Cd3 Ge1 O4 (P1, #1) by DFT-r2SCAN (remark: doubtful: two programs disagree under PBEsol) → lattice constant b 5.346 Å
Sr2Bi2S7 (Imma) by DFT-r2SCAN → lattice constant b 10.89 Å, lattice constant c 10.35 Å, density 4.628 g/cm³, mean distance to the nearest neighbour 2.672 Å
HBr phase III, +1.2% equibiaxial strain in (001) by r2SCAN+D3(BJ) → lattice constant b 5.307 Å, density 3.013 g/cm³, mean distance to the nearest neighbour 1.450 Å, shortest distance from Br to its first shell of neighbours 1.450 Å, longest distance from Br to its first shell of neighbours 1.450 Å, strain normal to the (001) plane -0.862 %; vs expt.: HBr (Cmc21): a = 6.12, b = 5.44, c = 5.614 Å (diffraction, on the paper's own axes); unstrained HBr (cubic, Fm-3m): density = 2.78 g/cm³ (100 K)
C2H8FN4O4P (Cc, #9) by r2SCAN+D3(BJ) (remark: doubtful: two programs disagree under rVV10) → lattice constant b 6.914 Å; vs expt.: a = 6.657, b = 6.995, c = 16.288 Å (single crystal, 119.8 K, single-crystal X-ray diffraction, on the paper's own axes)
C22H16N2 (P2_1/c, #14), external pressure of 0.5 GPa by HSE06+D3 (remark: doubtful: two programs disagree under rVV10) → lattice constant b 7.421 Å; vs expt.: C22H16N2 (P21/c): a = 9.059, b = 7.515, c = 12.102 Å (single crystal, 120 K, single-crystal X-ray diffraction, on the paper's own axes)
C14H14N4O6 (P-1, #2) by r2SCAN+D3(BJ) → lattice constant b 7.404 Å, lattice constant c 12.35 Å, density 1.685 g/cm³, mean distance to the nearest neighbour 1.135 Å, shortest distance from O to its first shell of neighbours 1.239 Å, longest distance from O to its first shell of neighbours 1.269 Å; vs expt.: a = 3.671, b = 7.603, c = 12.478 Å (single crystal, 100 K, single-crystal X-ray diffraction, on the paper's own axes)
N2O (Pnma) by HSE06+D3 → lattice constant b 5.776 Å, lattice constant c 5.473 Å, density 1.516 g/cm³, mean distance to the nearest neighbour 1.146 Å, shortest distance from O to its first shell of neighbours 1.187 Å, longest distance from O to its first shell of neighbours 1.187 Å; vs expt.: N2O (solid, Pa-3): density = 1.605 g/cm³ (78 K)
Au1 Cu1 K2 Se2 (C2/m, #12) by DFT-PBEsol (remark: doubtful) → lattice constant b 4.796 Å
C18H8B2N4O4 (P-1, #2) by r2SCAN+D3(BJ) → lattice constant b 5.922 Å, lattice constant c 12.54 Å, density 1.523 g/cm³, mean distance to the nearest neighbour 1.195 Å, shortest distance from H to its first shell of neighbours 1.079 Å, longest distance from H to its first shell of neighbours 1.082 Å; vs expt.: a = 5.962, b = 6.024, c = 12.686 Å (single crystal, 173 K, single-crystal X-ray diffraction, on the paper's own axes)
C5H8N4O4 (Cc, #9), external pressure of 4 GPa by r2SCAN+D3(BJ) → lattice constant b 4.659 Å, lattice constant c 9.510 Å, density 1.886 g/cm³, mean distance to the nearest neighbour 1.116 Å, shortest distance from N to its first shell of neighbours 1.009 Å, longest distance from N to its first shell of neighbours 1.052 Å; vs expt.: C5H8N4O4 (Cc): a = 16.047, b = 5.028, c = 10.388 Å (single crystal, 100 K, single-crystal X-ray diffraction, on the paper's own axes)
C8H6N2O2Se4 (P-1), +0.8% biaxial strain in the (100) plane by r2SCAN+D3(BJ) → lattice constant b 6.043 Å, lattice constant c 10.72 Å, density 2.735 g/cm³, mean distance to the nearest neighbour 1.320 Å, shortest distance from N to its first shell of neighbours 1.359 Å, longest distance from N to its first shell of neighbours 1.456 Å
Hf1 Te5 (Cmcm, #63), ε_[001] = -1.5%, uniaxial by r2SCAN+D3(BJ) (remark: doubtful) → lattice constant b 14.73 Å; vs expt.: Hf1 Te5 (Cmcm): a = 3.964, b = 14.443, c = 13.684 Å (10 K, powder diffraction, on the paper's own axes)
Si2CSn (Pmm2), at 1.5 GPa by DFT-r2SCAN → lattice constant b 4.541 Å, density 4.610 g/cm³, mean distance to the nearest neighbour 2.197 Å, longest distance from C to its first shell of neighbours 2.271 Å
C10H2F4O2S (P-1, #2), external pressure of 4 GPa by r2SCAN+D3(BJ) (remark: doubtful: two programs disagree under rVV10) → lattice constant b 7.643 Å, lattice constant c 10.11 Å; vs expt.: C10H2F4O2S (P-1): b = 7.638 Å (single crystal, 120 K, single-crystal X-ray diffraction, on the paper's own axes)
Ag2 Au7 In2 (C2/m, #12) by DFT-r2SCAN → lattice constant b 9.816 Å, density 14.26 g/cm³, mean distance to the nearest neighbour 2.774 Å, β of the conventional cell 118.5 °, shortest distance from Au to its first shell of neighbours 2.737 Å
Ag1 F2 (Immm, #71), +4.5% equibiaxial strain in (010) by r2SCAN+D3(BJ) (remark: doubtful) → lattice constant b 4.143 Å
C7H9N (C2/c, #15) by HSE06+D3 → lattice constant b 6.209 Å, density 1.170 g/cm³, mean distance to the nearest neighbour 1.139 Å, β of the conventional cell 129.4 °, shortest distance from N to its first shell of neighbours 1.330 Å, longest distance from N to its first shell of neighbours 1.330 Å
Hf3S4Se2, sheet by DFT-PBEsol (remark: doubtful) → lattice constant b 18.84 Å
Mn4GaZn (Cmmm) by DFT-r2SCAN (remark: doubtful) → lattice constant b 8.866 Å
C2H6Zn (P2_1/c, #14) by HSE06+D3 → lattice constant b 6.827 Å, density 1.768 g/cm³, mean distance to the nearest neighbour 1.187 Å, β of the conventional cell 119.4 °, shortest distance from Zn to its first shell of neighbours 1.936 Å, longest distance from Zn to its first shell of neighbours 1.936 Å; vs expt.: b = 7.497 Å (single crystal, 150 K, single-crystal X-ray diffraction, on the paper's own axes)
C20H14F4O4 (P-1), at 0.5 GPa by r2SCAN+D3(BJ) (remark: doubtful: two programs disagree under rVV10) → lattice constant b 10.05 Å
Ag2 Au9 Cu1 (Cmmm, #65), external pressure of 16 GPa by DFT-r2SCAN → lattice constant b 11.96 Å, lattice constant c 7.994 Å, density 18.19 g/cm³, mean distance to the nearest neighbour 2.756 Å, shortest distance from Cu to its first shell of neighbours 2.729 Å, change in volume -8.262 %
PNO2F6 (C2/m) by rev-vdW-DF2 → lattice constant b 5.592 Å, density 2.697 g/cm³, mean distance to the nearest neighbour 1.487 Å, β of the conventional cell 91.28 °
C3 Te2 (Cmce, #64) by r2SCAN+D3(BJ) → lattice constant b 5.902 Å, lattice constant c 13.42 Å, density 3.739 g/cm³, mean distance to the nearest neighbour 1.530 Å, shortest distance from C to its first shell of neighbours 1.276 Å, longest distance from C to its first shell of neighbours 1.276 Å